Calculated properties

[optB86b-vdW] thallous telluride (space group P-3m1): cell volume per atom = 35.0 Å^3/atom; vs measured: Tl2Te (C2/c): volume 32.68 Å³/atom (293 K, diffraction)
[CHGNet 0.3.0 (machine-learned potential)] Ti4Co7Ni (space group P2/m), at a pressure of 20 GPa: lowest zone-center optical phonon frequency (negative if imaginary) = -128.6 cm⁻¹
[PET-OMat-S (machine-learned potential)] HfTa2W3 (space group P-3m1) (remark: without LO-TO splitting): top zone-centre optical mode = 182 cm⁻¹
[r2SCAN+D3(BJ)] GaAl2BN4 (space group I-4), at a pressure of 2 GPa: cell volume per atom = 9.2 Å^3/atom
[MACE-MPA-0 (machine-learned potential)] Ba3SiSe4O (space group R3m): elastic stiffness coefficient c44 = 14.37 GPa, maximum phonon frequency at Γ (simulation cell) = 838.2 cm⁻¹, Poisson's ratio (Hill) = 0.302, vL (polycrystal) = 3.426 km s⁻¹, vt (polycrystal) = 1.825 km s⁻¹, ΘD (elastic) = 192.2 K
[DFT-r2SCAN] ordered KNa0.5Li0.5Te (space group P-4m2): cell volume per atom = 32.7 Å^3/atom
[DFT-r2SCAN] ZnInGaZrN4 (space group Pm): electron effective mass m* = 0.22 mₑ
[r2SCAN+SOC] MgTi3N (space group Pm-3m): DOS near EF (about ±0.2 eV) = 0.603 states/eV per atom
[DFT-r2SCAN] KHI2 (space group I4/mcm): static dielectric constant = 9.8
[optB88-vdW] RbNbCl6 (space group R-3), at a pressure of 8 GPa: cell volume per atom = 21.6 Å^3/atom
[optB86b-vdW] TaTi3Sb2P2 (space group P3m1): DOS near EF (about ±0.2 eV) = 0.416 states/eV per atom
[DFT-HSE06] Sc2CoIn (space group P4/mmm), -1% biaxial strain in the (100) plane: cell volume per atom = 19.3 Å^3/atom
[DFT-PBEsol] SrAuZn2Ga (space group Imm2): vL (polycrystal) = 3.489 km s⁻¹, vt (polycrystal) = 1.681 km s⁻¹, ΘD (elastic) = 206.4 K
[SG4] Sc4In2AsTe (space group Cmmm): calculated bandgap energy = 0.00 eV
[r2SCAN+rVV10] Sn4F4I3Br (space group Cm): volumetric mass density = 5.429 g cm⁻³, mean nearest-neighbour (NN) spacing = 2.437 angstrom, a-axis lattice constant = 8.755 angstrom, b lattice parameter = 8.373 angstrom, c-axis lattice parameter = 9.504 angstrom, conventional unit cell angle β = 117.4 °
[r2SCAN+D3(BJ)-ATM] Cu2O (space group Pn-3m), +3% shear strain between [110] and [001]: E_strain = 0.195 meV atom⁻¹, tangential stress = 0.167 GPa
[DFT-HSE06] CaHf2Ir2 (space group I4/mmm): lowest zone-center optical phonon frequency (negative if imaginary) = 110.2 cm⁻¹
[DFT-HSE06] PbHgZn2S4 (space group R3m): volumetric mass density = 5.611 g cm⁻³, mean nearest-neighbour (NN) spacing = 2.452 angstrom, a-axis lattice constant = 4.000 angstrom, c-axis lattice parameter = 42.72 angstrom, mean distance between the lead site and the 4 closest atoms = 2.834 angstrom
[DFT-PBEsol] HfPdCuSi2 (space group I-4m2): bulk modulus K = 174 GPa
[vdW-DF2] Zn2Co2N (space group P4/mmm): net magnetization = 0.26 μB/atom
[DFT-PBEsol] C15 NbCr2 (space group Fd-3m), (001) plane strained biaxially by +1.5% (remark: without LO-TO splitting): top zone-centre optical mode = 408 cm⁻¹
[DFT-r2SCAN] ordered Mg0.5Zn0.5O (space group R3m), at a pressure of 10 GPa: cell volume per atom = 11.1 Å^3/atom
[r2SCAN+SOC] strontium pyrotantalate (space group Cmcm), at a pressure of 20 GPa: cell volume per atom = 12.2 Å^3/atom; vs measured: Sr2Ta2O7 (Cmc21) at ambient pressure: volume 13.84 Å³/atom (diffraction)
[DFT (LDA)] Sb4Se3 (space group Pnma): calculated bandgap energy = 0.46 eV
[MACE-MPA-0 (machine-learned potential)] ordered InP0.5As0.5 (space group P3m1): cell volume per atom = 28.1 Å^3/atom
[PET-OMAD-S (machine-learned potential)] InSi (space group Cmcm): cell volume per atom = 20.8 Å^3/atom
[r2SCAN+D4] Rb2K2BeAsP (space group R3m): lowest zone-center optical phonon frequency (negative if imaginary) = 37.30 cm⁻¹, relative permittivity εr (electronic contribution, averaged over directions) = 4.116, long-wavelength refractive index n∞ averaged over polarisation directions = 2.029
[DFT-PBEsol] RbBa2TaO5 (space group Immm) (remark: without LO-TO splitting): top zone-centre optical mode = 671 cm⁻¹
[DFT (LDA)] LiNbPtCd (space group F-43m): hole effective mass mh* harmonically averaged over directions = 0.234 mₑ, Voigt–Reuss–Hill shear modulus = 74.99 GPa, Hill-averaged Young's modulus = 196.9 GPa, elastic stiffness coefficient c11 = 231.6 GPa, elastic stiffness coefficient c12 = 147.5 GPa
[DFT-HSE06] TlInMo2O8 (space group P-3m1): formation energy per atom = -1.80 eV per atom
[DFT (LDA)] MnGaGe (space group P4/nmm): net magnetization = 0.68 μB/atom; vs measured: saturation moment per atom 0.5533 μB (4.2 K, saturation magnetization)
[r2SCAN+D3(BJ)] MgAlInS4 (space group P222): relative permittivity εr (electronic contribution, averaged over directions) = 4.624, long-wavelength refractive index n∞ averaged over polarisation directions = 2.150